DFT results

compound	space group	case	theory	remark	result	experiment
BN	P3m1	under +1% of biaxial strain in the (0001) plane	rev-vdW-DF2	-	calculated widest gap near the Fermi level 4.237 eV; calculated gap between filled and empty levels 4.237 eV	unstrained BN (hexagonal, P63/mmc): band gap = 5.9 eV (direct)
Sn2GeSiO8	P2, #3	-	r2SCAN meta-GGA	-	calculated widest gap near the Fermi level 2.898 eV; calculated gap between filled and empty levels 2.898 eV	-
pyrite-type ruthenium ditelluride	-	-	DFT (PBE)	-	calculated widest gap near the Fermi level 0.226 eV; calculated gap between filled and empty levels 0.000 eV	band gap = 0.39 eV (single crystal, optical absorption)
PbBi2Sb2Te7	P3m1, #156	substitutional Ge impurity at the Sb site (site 2 of 2), substituted fraction x = 1/6	PBE+D3(BJ)	-	calculated widest gap near the Fermi level 0.217 eV; calculated gap between filled and empty levels 0.000 eV	-
MgZn5S6	P3m1	-	HSE06 hybrid DFT	-	calculated widest gap near the Fermi level 3.345 eV; calculated gap between filled and empty levels 3.345 eV	-
SnPbO2	P4/nmm	neutral Pb-on-Sn antisite, 32-atom cell	HSE06 hybrid DFT	-	calculated widest gap near the Fermi level 1.145 eV; calculated gap between filled and empty levels 1.145 eV	-
Bi2Sb4Se6Te3	-	freestanding sheet	HSE06@PBE	-	calculated widest gap near the Fermi level 1.268 eV; calculated gap between filled and empty levels 1.268 eV	-
Ga2SeS	P-6m2, #187	-	DFT-LDA	-	calculated widest gap near the Fermi level 0.787 eV; calculated gap between filled and empty levels 0.787 eV	-
CdZn5O6	P3m1, #156	substitutional Fe impurity at the Zn site (site 1 of 5), substituted fraction x = 1/15	HSE06 hybrid DFT	doubtful: the moment doesn't fit the electron count, so bands are partly filled on this k-mesh	calculated widest gap near the Fermi level 1.502 eV; calculated gap between filled and empty levels 0.000 eV; net spin moment of the cell 4.222 μB; largest spin moment on one atom 3.775 μB	-
BaMg2P2	P-3m1	Ag substituting for Mg, 1 in 12	r2SCAN meta-GGA	-	calculated widest gap near the Fermi level 1.356 eV; calculated gap between filled and empty levels 0.000 eV	-
LaYP2O8	I-4m2, #119	neutral P vacancy defect (site 2 of 2), calculated in a cell of 36 atoms	RPBE	-	calculated widest gap near the Fermi level 2.679 eV; calculated gap between filled and empty levels 0.793 eV	-
MgZnSe2	R-3m	neutral Se interstitial, 28-atom cell	DFT (PBEsol)	-	calculated widest gap near the Fermi level 1.180 eV; calculated gap between filled and empty levels 1.180 eV	-
CdZn2Se3	P3m1, #156	neutral Cd vacancy defect, calculated in a cell of 24 atoms	HSE06 hybrid DFT	-	calculated widest gap near the Fermi level 1.387 eV; calculated gap between filled and empty levels 0.000 eV; largest spin moment on one atom 0.285 μB	-
GaAl2N3	Cm, #8	substitutional Hg impurity at the Ga site (site 2 of 2), substituted fraction x = 1/6	HSEsol	-	calculated widest gap near the Fermi level 2.644 eV; calculated gap between filled and empty levels 0.226 eV; net spin moment of the cell 1 μB; largest spin moment on one atom 0.262 μB	GaAl2N3 (alloy, P63mc): band gap = 4.87 eV (film, optical transmittance and reflectance)
trigonal cesium antimony bromide	-	substitutional Pb impurity at the Sb site, substituted fraction x = 1/4	r2SCAN meta-GGA	doubtful: the moment doesn't fit the electron count, so bands are partly filled on this k-mesh	calculated widest gap near the Fermi level 2.127 eV; calculated gap between filled and empty levels 0.000 eV	undoped Cs3Sb2Br9 (P-3m1): optical gap = 2.3 eV (powder)
InAl3O6	R3	-	PBEsol0	-	calculated widest gap near the Fermi level 5.897 eV; calculated gap between filled and empty levels 5.897 eV	-
Sn9Si3O16	C222, #21	neutral Sn vacancy defect (site 2 of 3), calculated in a cell of 28 atoms	r2SCAN meta-GGA	-	calculated widest gap near the Fermi level 1.816 eV; calculated gap between filled and empty levels 0.000 eV	-
zinc-blende SiGe	F-43m	Al substituting for Si, 1 in 16	r2SCAN meta-GGA	-	calculated widest gap near the Fermi level 0.709 eV; calculated gap between filled and empty levels 0.000 eV	Si0.5Ge0.5 (alloy, amorphous): optical gap = 1.45 eV (film, hydrogenated a-Si,Ge:H, about 50 at.% Ge, glow discharge, Tauc plot)
WMoTe4	P-6m2, #187	-	PBE0@PBE	-	calculated widest gap near the Fermi level 1.803 eV; calculated gap between filled and empty levels 1.803 eV	-
rock salt cesium chloride	Fm-3m, #225	substitutional Te impurity at the Cl site, substituted fraction x = 1/16	HSE06 hybrid DFT	-	calculated widest gap near the Fermi level 3.033 eV; calculated gap between filled and empty levels 1.206 eV; net spin moment of the cell 1 μB; largest spin moment on one atom 0.468 μB	undoped CsCl (Pm-3m): band gap = 8.4 eV (approximate, exciton absorption not clearly separated, optical absorption)
InGa3AlAs5	P1	neutral Ga-on-As antisite (next to 1 Al, 2 Ga and 1 In), 30-atom cell	HSE06 hybrid DFT	doubtful: the moment doesn't fit the electron count, so bands are partly filled on this k-mesh	calculated widest gap near the Fermi level 0.406 eV; calculated gap between filled and empty levels 0.000 eV; net spin moment of the cell 0.999 μB; largest spin moment on one atom 0.117 μB	-
Th2N2Se	I4/mmm, #139	-	r2SCAN meta-GGA	-	calculated widest gap near the Fermi level 2.281 eV; calculated gap between filled and empty levels 2.281 eV	-
GeSi3O8	Cmmm	P substituting for O (site 1 of 3), 1 in 16	mBJ	-	calculated widest gap near the Fermi level 3.403 eV; calculated gap between filled and empty levels 3.403 eV	-
GeCS4	I-4, #82	substitutional In impurity at the Ge site, substituted fraction x = 1/5	DFT-LDA	-	calculated widest gap near the Fermi level 1.555 eV; calculated gap between filled and empty levels 0.000 eV	-
rock salt lead selenide	-	-	HSE06 hybrid DFT	-	calculated widest gap near the Fermi level 0.868 eV; calculated gap between filled and empty levels 0.868 eV	band gap = 0.28 eV (direct)
sodium selenate	Fddd, #70	-	DFT (PBEsol)	-	calculated widest gap near the Fermi level 3.538 eV; calculated gap between filled and empty levels 3.538 eV	-
Cd2ZnSeTe2	Imm2, #44	substitutional Mg impurity at the Zn site, substituted fraction x = 1/5	r²SCAN0	-	calculated widest gap near the Fermi level 2.701 eV; calculated gap between filled and empty levels 2.701 eV	-
ScAlIn2O6	R3, #146	substitutional Zn impurity at the Al site, substituted fraction x = 1/4	r2SCAN meta-GGA	-	calculated widest gap near the Fermi level 3.110 eV; calculated gap between filled and empty levels 0.000 eV	-
GeSSe	C2, #5	-	r²SCANh	-	calculated widest gap near the Fermi level 2.551 eV; calculated gap between filled and empty levels 2.551 eV	-
HZO	P21/m, #11	-	HSE06@PBE	-	calculated widest gap near the Fermi level 6.260 eV; calculated gap between filled and empty levels 6.260 eV	-
In7PAs6	R3, #146	neutral As vacancy defect (site 2 of 2), calculated in a cell of 28 atoms	DFT (PBEsol)	-	calculated widest gap near the Fermi level 0.414 eV; calculated gap between filled and empty levels 0.000 eV	-
tungsten trioxide	P-421m, #113	-	HSE06@PBE	-	calculated widest gap near the Fermi level 2.783 eV; calculated gap between filled and empty levels 2.783 eV	WO3 (phase not stated): band gap = 2.8 eV (indirect, approximate)